- ordered Mg0.5Zn0.5O (P3m1), ε_[0001] = +1.2%, uniaxial: rev-vdW-DF2 calculated E_g 1.59 eV; vs experiment: Mg0.5Zn0.5O (alloy): band gap 4.5 eV (film)
- ZrPtSe4, 2D sheet: DFT-PBEsol CBM depth below vacuum 4.91 eV
- Pb3S2Se (I4/mmm), -0.5% biaxial strain in the (001) plane: PET-OMat-S (machine-learned potential) wavenumber of the lowest-lying optical phonon at the Brillouin zone centre (negative if imaginary) 15.34 cm^-1
- CoNiSi2 (Pmm2), strained +1.5% in shear between [001] and [010]: DFT-PBE magnetization M 0.08 μB per atom
- CaTi2ZrO6 (Fm-3m): DFT (LDA) calculated E_g 0.00 eV
- ordered Ta0.75Nb0.25W0.25Mo0.75 (Cmm2), under biaxial strain of +0.5% in the (001) plane: DFT-PBE calculated E_g 0.00 eV
- Ti3SiO8 (C2/m), under biaxial strain of +0.8% in the (001) plane: PET-OMat-S (machine-learned potential) E_strain 1.348 meV per atom, mean biaxial stress (tension positive) 2.700 GPa
- SrZrSe3 (P63/mmc), under 1.5 GPa pressure: DFT-r2SCAN (remark: doubtful) average DOS within approximately ±0.2 eV of the Fermi level 0.127 states/eV per atom
- ordered MoS0.5Se1.5, 2D sheet, uniaxial Δa/a_0 = +4%, with a the shortest lattice vector: rev-vdW-DF2 calculated lowest direct band-gap energy E_dir 1.373 eV
- CoCuIn3 (P3m1): DFT-PBE formation energy from the elements 0.01 eV per atom
- wurtzite AlAs: DFT (LDA) calculated lowest direct band-gap energy E_dir 1.642 eV; vs experiment: AlAs (phase not stated): smallest direct gap 3.05 eV (4 K)
- CoPdSi4 (P4/mmm): PET-OMat-S (machine-learned potential) wavenumber of the lowest-lying optical phonon at the Brillouin zone centre (negative if imaginary) 127.9 cm^-1
- WS2, sheet, +1.5% biaxial strain in its plane: DFT-PBE (remark: without LO-TO splitting) highest optical phonon frequency at Γ 420 cm^-1
- ScNbO4 (P-4m2), at 5 GPa: PET-OMat-S (machine-learned potential) volume 10.7 A^3/atom
- KLi2BN2 (I4/mmm), +0.5% biaxial strain in the (110) plane: PET-MAD-S 1.6 (machine-learned potential) volume 11.7 A^3/atom
- WMoS3Te (P3m1), +0.8% biaxial strain in the (0001) plane: PBE+D3(BJ) lattice strain perpendicular to the (0001) planes -0.288 %
- HfGeO4 (R-3m): SCAN (remark: doubtful: it includes the strain energy of another functional's geometry) formation energy from the elements -2.62 eV per atom
- Ga3AlIn2N6 (P31m): PBE0 calculated E_g 3.12 eV
- CsO3Cl (R3m): DFT-PBEsol volume 19.5 A^3/atom; vs experiment: volume 19.67 Å³/atom (298 K, diffraction)
- Al6Ga2P7N (Cm), strained +1.5% in shear between [001] and [010]: DFT-PBE (remark: doubtful: the result may have an error that comes from the set-up or the analysis) longest center-to-vertex distance in the Al coordination polyhedron 2.365 Å
- ordered Ge0.5Si0.5O2 (I-4), -3% biaxial (001) strain at constant perpendicular cell length: DFT-PBEsol ⟨d_NN⟩ 1.660 Å, minimum distance from Si to its nearest neighbors 1.640 Å, longest center-to-vertex distance in the Si coordination polyhedron 1.640 Å
- CuAu-ordered In0.5Ga0.5Sb (P-4m2): MACE-MPA-0 (machine-learned potential) wavenumber of the lowest-lying optical phonon at the Brillouin zone centre (negative if imaginary) 50.20 cm^-1
- half-Heusler LuNiSb (F-43m): PET-OMat-S (machine-learned potential) longitudinal wave speed c_L in a polycrystal 4.453 km s⁻¹, v_t (polycrystal) 2.654 km s⁻¹, Debye temperature from elastic wave velocities 320.1 K; vs experiment: longitudinal speed of sound 4.5 km/s (polycrystal, 295 K, ultrasonic pulse measurement), transverse speed of sound 2.585 km/s (polycrystal, 295 K, ultrasonic pulse measurement)
- TlGaSeTe (P3m1): PBE+D3(BJ) theoretical density 6.618 g/cm^3, ⟨d_NN⟩ 2.671 Å, unit-cell parameter a 4.094 Å, lattice parameter c 16.62 Å, ⟨d_NN⟩ (Tl site, 4-fold coordination) 2.766 Å